Q: What does vdW-DF-cx give for spinel Ni<sub>3</sub>S<sub>4</sub>?
A: The lattice parameter a is 9.353 Å.
In the lab, it shows a = 9.489 Å (spinel).

Task: estimate the vdW-DF-cx result for Mn<sub>3</sub>Ta<sub>2</sub>O<sub>8</sub> (I4<sub>1</sub>/a, no. 88).
Answer: lattice parameter a 11.201 Å and c-axis lattice parameter 9.770 Å
Experiment gives Mn3Ta2O8 (I41/a) a = 11.213, c = 9.772 Å (tetragonal anion-deficient fluorite-related, single crystal, 100 K, single-crystal XRD).

Task: estimate the optB86b-vdW result for LuSi (Cmcm, no. 63).
Answer: lattice parameter a 4.126 Å, length of lattice vector b 10.219 Å and c-axis lattice parameter 3.743 Å
Measurements on it find a = 4.15, c = 3.75 Å (on the paper's own axes).

Q: What does rVV10 give for B2 ScPt (Pm-3m)?
A: The lattice parameter a is 3.323 Å.
In experiments on it, a = 3.268 Å (CsCl type).

Task: estimate the MS2 result for cotunnite-type SrH2 (Pnma).
Answer: lattice parameter a 6.326 Å, length of lattice vector b 3.835 Å and c-axis lattice parameter 7.283 Å
Experiment gives it a = 6.361, b = 3.857, c = 7.303 Å (293 K, diffraction, on the paper's own axes).

Q: What does vdW-DF2 give for double perovskite La<sub>2</sub>MgTiO<sub>6</sub>?
A: The lattice parameter a is 5.672 Å, the length of lattice vector b is 5.736 Å, the c-axis lattice parameter is 9.834 Å and the angle β between lattice vectors a and c is 125.15 degrees.
In the lab, it shows a = 5.564 Å (powder XRD, on the paper's own axes).

Task: estimate the r²SCAN0 result for ulexite (NaCaB<sub>5</sub>O<sub>6</sub>(OH)<sub>6</sub>·5H<sub>2</sub>O).
Answer: lattice parameter a 6.594 Å, length of lattice vector b 8.726 Å, c-axis lattice parameter 12.724 Å, lattice angle α 105.21 degrees, angle β between lattice vectors a and c 90.41 degrees and γ 108.97 degrees

Q: What does vdW-DF3-opt2 give for full-Heusler Fe<sub>2</sub>VSn?
A: The lattice parameter a is 5.962 Å.
Experiment gives Fe2VSn (Fm-3m) a = 5.959 Å (diffraction).